Au1 Ca1 Li1 [Imm2], at 3 GPa / BEEF-vdW / theoretical band gap: 0.00 eV [measured: Au1 Ca1 Li1 (Pnma) at ambient pressure: band gap = 0 eV (metallic, no gap)]
Au1 C2 In1 Ti4 [P-6m2] / BEEF-vdW / theoretical band gap: 0.00 eV
C2 Si1 Ti1 [P6_3mc], -1.5% equibiaxial strain in (10-10) / HSE06 / theoretical band gap: 1.67 eV
Ag2 Pb1 S2 [P-3m1] / PBE0+SOC / theoretical band gap: 1.38 eV
ordered Ta0.5Nb0.5Al3 [P4/mmm], fixed TaNbW6 cell / HSE06 / theoretical band gap: 0.00 eV
Al1 As3 Bi1 Ga3 [R3m] / HISS+SOC / theoretical band gap: 0.00 eV
Ba2 Ge1 O6 Zr1 [Fm-3m], fixed Ba2ZrSnO6 cell / HSE06 / theoretical band gap: 4.59 eV
In2 N4 Sc1 Y1 [Pmm2] / evGW0@r2SCAN / theoretical band gap: 2.36 eV
C1 F1 La1 O3 [P-62m], [0001]–[11-20] shear strain: +2.4% / r2SCAN / theoretical band gap: 4.85 eV
Hg1 Pb4 Se2 Te3 [R3m] / HSE06 / theoretical band gap: 0.97 eV
La1 Nb1 Se4 [I4_1/a] / r2SCAN0 / theoretical band gap: 2.40 eV
Ge1 Pb2 Te3 [P-3m1] / r2SCAN0 / theoretical band gap: 1.69 eV
Ca1 F6 Mn1 [R-3m] / LDA+U / theoretical band gap: 3.18 eV
Al2 In2 N1 P3 [C2], fixed Ga2Al2NP3 cell / HSE06 / theoretical band gap: 1.32 eV
FrAg3S2 [C2/m] / r2SCAN / theoretical band gap: 2.39 eV
Au1 Ni5 Sn6 [R-3], at 4 GPa / HSE06 / theoretical band gap: 0.00 eV
scheelite-type SrMoO4, -0.75% equibiaxial strain in (001) / HSE06 / theoretical band gap: 5.27 eV
Ba1 La1 Na1 O6 W1 [F-43m] / BLYP / theoretical band gap: 2.64 eV
Ge1 Hf1 O8 Sn2 [Cmmm] / DD-RSH-CAM / theoretical band gap: 4.88 eV
Al1 Pt1 [Pmmn] / HSE12s / theoretical band gap: 0.00 eV [measured: Al1 Pt1 (P213): band gap = 0 eV (a metal, no gap)]
Li1 P3 Si2 [Imm2], [001]–[100] shear strain: +2.25% / HSE06 / theoretical band gap: 0.78 eV
Ge2 I6 Mn1 [C2/m] / SCAN+rVV10 / theoretical band gap: 2.27 eV
half-Heusler TiPtGe [F-43m] / HSE06 / theoretical band gap: 1.66 eV
C3 Ca3 Se1 [P-6m2], under uniaxial strain of -2.25% in the [0001] direction / HSE06 / theoretical band gap: 1.96 eV
SrPbSn2O6 [R3], +0.8% uniaxial strain along [0001] / DD-r2SCANH+SOC / theoretical band gap: 4.41 eV
ordered Mg0.25Hg0.25Zn0.5Se [P-4m2], biaxially strained by -4.5% in the (001) plane, cell otherwise fixed / HSE06 / theoretical band gap: 1.90 eV
CsRbLi2Br2Cl2 [Amm2] / r2SCAN / theoretical band gap: 5.06 eV
F4 O2 Rb2 Te1 [I4/m] / MS-PBEl / theoretical band gap: 3.68 eV
ScNbO4 [C2/c] / PBEsol / theoretical band gap: 3.29 eV [measured: ScNbO4 (monoclinic wolframite-type, P2/c): band gap = 4.8 eV (powder, UV-vis diffuse reflectance)]
Al4 N3 P1 [P-43m], at 8 GPa / HSE06 / theoretical band gap: 0.52 eV
N1 O1 Se2 [P-1] / optB88-vdW / theoretical band gap: 0.90 eV
ordered In0.5Ga0.5Se [P3m1], [11-20]–[0001] shear strain: +3% / r2SCAN+D3(BJ) / theoretical band gap: 0.90 eV